First-principles data

Compound & Space group & System & expt. & Functional & Remark & Result \\
\hline
ZnCdBi4O12 & Pm & - & - & MACE-MPA-0+D3(BJ) (machine-learned potential) & - & K_0 89 GPa \\
Hf3ZrS8 & P2/m & sheet, 2 layers & - & PBE+D3(BJ) & - & conduction band minimum below the vacuum level 5.3 eV \\
Pd4TeSe7 & #146 & - & - & PET-OMAD-S (machine-learned potential) & - & Hill shear modulus 20.52 GPa; isotropic Young's modulus in the Voigt–Reuss–Hill (VRH) scheme 57.15 GPa; highest zone-center phonon frequency of the computed cell 195.5 cm⁻¹; E_mix (ref. PdTe2 and PdSe2, both Pa-3) 7.518 meV atom⁻¹; Poisson's ratio (Voigt–Reuss–Hill average) 0.393; speed of sound (longitudinal, polycrystalline) 3.890 km/s \\
LaYAl2O6 & #155 & - & - & WC & - & theoretical VBM–CBM gap 4.5 eV \\
hcp zirconium & - & - & a = 3.231, c = 5.148 Å (α, hcp, 298 K), density 6.53 g/cm³ & DFT (PBEsol) & - & lattice constant a 3.178 Å; cell length c 5.116 Å; density 6.771 g/cm^3; mean nearest-neighbor separation 3.148 Å; minimum distance between any two atoms 3.148 Å \\
WMoC & #33 & - & - & MACE-MPA-0 (machine-learned potential) & - & atomic volume 13 A^3/atom \\
W2Cr5 & C2/m & - & - & r2SCAN meta-GGA & - & ΔE_f 0.3 eV per atom \\
(010)-oriented Rh2Cu3Al5 surface & #8 & 6.1 Å thick film & - & DFT (PBE) & - & surface energy per unit area 1.5 J/m^2 \\
WMo3S8 & #187 & point defect Re_Mo (site 2 of 2), site fraction 1/12 & - & DFT-LDA & doubtful & total spin moment per cell 0.479 μB; maximum spin magnetic moment on a single atom 0.138 μB \\
(100)-oriented CoNiGeSi surface & #4 & 9.0 Å thick film & - & DFT (PBEsol) & - & N(E) within ~0.2 eV of E_F 0.537 states/eV per atom \\
GaS & R-3m & sheet, 2 layers & - & MACE-MPA-0+D3(BJ) (machine-learned potential) & - & cleavage energy E_cl 0.3 J/m^2 \\
ScInN2 & R-3m & Ge substituting for N, 1 in 14 & - & DFT (PBEsol) & doubtful & total spin moment per cell 0.421 μB; maximum spin magnetic moment on a single atom 0.094 μB \\
(11-20)-oriented Mg3ZnO4 surface & #166 & 7.6 Å thick film & - & HSE06+D3(BJ)-ATM & - & conduction band minimum below the vacuum level 2.8 eV \\
InGa2AlO6 & R3 & neutral Al-on-In antisite, 40-atom cell & - & DFT (PBEsol) & - & theoretical widest DOS gap near the Fermi level E_F 2.260 eV; theoretical HOMO-LUMO gap 2.260 eV \\
In2Ga3Sb5 & #1 & point defect V_Ga[0] (site 2 of 3), simulation box of 30 atoms & - & DFT (PBE) & doubtful: the moment doesn't fit the electron count, so bands are partly filled on this k-mesh & total spin moment per cell 1.162 μB; maximum spin magnetic moment on a single atom 0.083 μB \\
SnSiGe2 & #25 & - & - & DFT (PBEsol) & - & lattice constant a 4.096 Å; length of lattice vector b 4.145 Å; cell length c 5.846 Å \\
SnSiO4 & Cmmm & - & - & HSE06@PBE & - & theoretical VBM–CBM gap 3.7 eV \\
rhombohedral bismuth iodide & #148 & - & band gap 1.7 eV & DFT-LDA & - & theoretical VBM–CBM gap 2.2 eV \\
HfS3 & P21/m & - & - & optB88-vdW & - & electron effective mass 0.64 mₑ \\
chalcostibite copper antimony disulfide & #62 & point defect Mn_Cu, site fraction 1/8 & - & r2SCAN meta-GGA & - & lattice constant a 6.060 Å; length of lattice vector b 3.901 Å; cell length c 14.57 Å; avg. dopant–NN distance (4 neighbors) 2.401 Å; lattice volume change on a per-atom basis 2.473 % \\
(110)-oriented zinc blende SiGe surface & #216 & 7.9 Å layer with hydrogen surface passivation & - & PET-OMAD-S (machine-learned potential) & - & surface formation energy with respect to the bulk and H2 molecules 0.227 J/m^2 \\
CoAgCu2 & #156 & - & - & DFT (PBEsol) & - & atomic volume 13 A^3/atom \\
(11-20)-oriented O3-sodium cobalt oxide surface & #166 & 10.1 Å thick film & - & HSE06 hybrid DFT & - & conduction band minimum below the vacuum level 2.4 eV \\
(11-20)-oriented LiYS2 surface & #166 & 7.7 Å thick film & - & PET-OMat-S (machine-learned potential) & - & surface energy per unit area 0.8 J/m^2 \\
WO2F2 & Cmcm & sheet, 2 layers & - & rev-vdW-DF2 & - & ionisation energy 9.0 eV \\
MoP & P63/mmc & (10-10) surface, 11.1 Å film & - & revPBE & doubtful: it includes the strain energy of another functional's geometry & surface energy per unit area 1.3 J/m^2 \\
TiTaCN & R3m & - & - & optB86b-vdW & - & N(E) within ~0.2 eV of E_F 0.331 states/eV per atom; average Fermi velocity 6.752 10⁵ m/s \\
BNbO4 & I41/amd & - & a = 6.214, c = 5.476 Å (diffraction) & DFT-LDA & - & lattice constant a 6.178 Å; cell length c 5.444 Å \\
SnPbZrTiO6 & #160 & - & - & revPBE+U & - & atomic volume 14 A^3/atom \\
D023 hafnium trialuminide & #139 & point defect Ta_Hf, dopant: Ta, 25% & - & DFT-LDA & - & N(E) within ~0.4 eV of E_F 0.325 states/eV per atom \\
MgZn2O3 & #156 & biaxial ε_∥ = +0.75% in (0001) ∥ {111}_cubic & MgZn2O3 (alloy, P63mc): band gap 3.99 eV (film, optical transmission) & WC & - & theoretical widest DOS gap near the Fermi level E_F 1.288 eV; theoretical HOMO-LUMO gap 1.288 eV \\
PdPtGe & #8 & point defect Pb_Ge (next to 4 Pd and 5 Pt), site fraction 1/9 & - & DFT-LDA & doubtful: it includes the strain energy of another functional's geometry & substitution energy 2.0 eV \\